| formula | symmetry | system | method | remark | result | measured |
|---|---|---|---|---|---|---|
| PbZrO$_{3}$ (lead(II) zirconate) | I4/m, No. 87 | - | HSE06 | - | E$_{form}$ -2.5 eV atom⁻¹ | - |
| Y3Pd2In3 | Cmcm | - | r²SCAN | - | B$_{0}$ 82 GPa | - |
| KCu$_{3}$S$_{2}$ | C2/m, No. 12 | - | r²SCAN+rVV10 | - | cell volume per atom 17 Å^3/atom | volume 18.23 Å³/atom (diffraction) |
| FeCo4Ni7 | P-1 | (1-21) surface | r²SCAN | - | WF 5.0 eV | - |
| K$_{2}$BaSnTe$_{4}$ | I$\bar{4}$2m, No. 121 | - | HSE06 | - | cell volume per atom 38 Å^3/atom | - |
| Mg$_{3}$TeO$_{6}$ (magnesium orthotellurate) | R3, No. 146 | - | r²SCAN | - | clamped-ion permittivity ε$_{∞}$ computed with the r2SCAN functional 3.23 | - |
| Ca$_{8}$NbMo$_{15}$O$_{32}$ | C2/m, No. 12 | - | r²SCAN+U | - | shear modulus μ 23 GPa; E 66 GPa | - |
| Mg8Hg8Zn15BeSe32 | P-4 | - | HSEsol | - | cell volume per atom 24 Å^3/atom | - |
| ZrNbGa | P6$_{3}$/mmc, No. 194 | - | r²SCAN+rVV10 | - | average surface energy of the equilibrium crystal shape 2.362 J/m²; Wulff area ratio A$_{hkl}$/A$_{total}$ for the dominant form 44 %; equilibrium crystal shape (ECS) flatness 1; elongation of the Wulff polyhedron 1.01; sphericity of the Wulff shape 0.97; formation energy at a particle size of 5 nm -0.130 eV atom⁻¹ | - |
| BeGeN2 | Pna21 | interstitial Na | r²SCAN, against HSE06's band edges | - | donor transition level below the conduction band minimum 0.85 eV; acceptor level position above E$_{v}$ 4.18 eV; deepest defect energy level (above the VBM or below the CBM, whichever is closer) 0.85 eV | - |
| Fe3Al13 | R3c | - | r²SCAN | - | net magnetization 0.0 μB per atom | - |
| CsCr$_{5}$S$_{8}$ | C2/m, No. 12 | - | r²SCAN | - | net magnetization 0.0 μB per atom | - |
| Fe$_{4}$Zn | Fmmm, No. 69 | - | r²SCAN | - | E$_{form}$ 0.0 eV atom⁻¹ | - |
| Cu$_{7}$Ge$_{3}$ | C2/m, No. 12 | - | r²SCAN | - | E$_{form}$ 0.1 eV atom⁻¹ | - |
| B20 RuGe | P213 | - | the study of doping limits (r²SCAN, against HSE06's band edges) | - | upper limit of the Fermi level under n-type doping, measured down from the CBM 0.01 eV; p-type doping limit above the VBM -1.24 eV | - |
| orthorhombic chromium monoboride | - | (111)-oriented surface | r²SCAN | - | specific surface energy 2.8 J/m² | - |
| Cu16Cd7CrSn8Te16S16 | Fmm2 | - | r²SCAN+rVV10 | the magnetic order is undecided | largest local moment 3.37 μB; saturation magnetisation μ_0M_s 0.03 T; magnetic energy difference ΔE = E$_{other}$ − E$_{FM}$ (lowest-energy other order) -1 meV per magnetic atom | - |
| Zr$_{2}$Cu$_{2}$Ga$_{3}$ | Cmcm, No. 63 | - | r²SCAN+rVV10 | - | elongation of the Wulff polyhedron 1.06; equilibrium crystal shape (ECS) flatness 1.038; Wulff area ratio A$_{hkl}$/A$_{total}$ for the dominant form 29 %; average surface energy of the equilibrium crystal shape 1.94 J/m²; formation energy at a particle size of 5 nm -0.274 eV atom⁻¹; sphericity of the Wulff shape 0.96 | - |
| anti-Ruddlesden–Popper Ca$_{4}$Bi$_{2}$O | - | - | an optimally tuned hybrid with spin-orbit coupling | - | calculated bandgap 1.1 eV | - |
| Ba3NiO4 | R-3 | - | r²SCANh | - | E$_{form}$ -2.4 eV atom⁻¹ | - |
| Tl2Cu2GeTe4 | Ibam | - | r²SCAN | - | volumetric mass density 7.08 g/cm3; energy above the convex hull of competing phases 49 meV/atom; E$_{coh}$ 2.94 eV atom⁻¹; density of states at the Fermi level 0.16 per eV per atom | - |
| Ti$_{4}$NiSi | P4/mcc, No. 124 | - | r²SCAN | - | net magnetization 0.0 μB per atom | - |
| Hf$_{3}$GeO$_{8}$ | I$\bar{4}$2m, No. 121 | - | a learned potential, harmonic, on a structure that the potential relaxed and DFT didn't | - | minimum optical mode frequency at Γ from a machine-learning force field (MLFF, imaginary modes negative) 96 1/cm; MLIP highest zone-center phonon frequency without the non-analytical correction 788 1/cm; phonon ω$_{min}$ over cell-doubling q (ML potential, < 0 if imaginary) 40 1/cm; largest imaginary phonon frequency from a machine-learning potential (given as negative, 0 if none) 0 1/cm; highest phonon frequency from a machine-learned interatomic potential 860 1/cm; mean phonon frequency ⟨ω⟩ (MLIP) 398 1/cm | - |
| Zr5N2 | C2/c | (11-1) surface | PBEsol | - | WF 3.2 eV | - |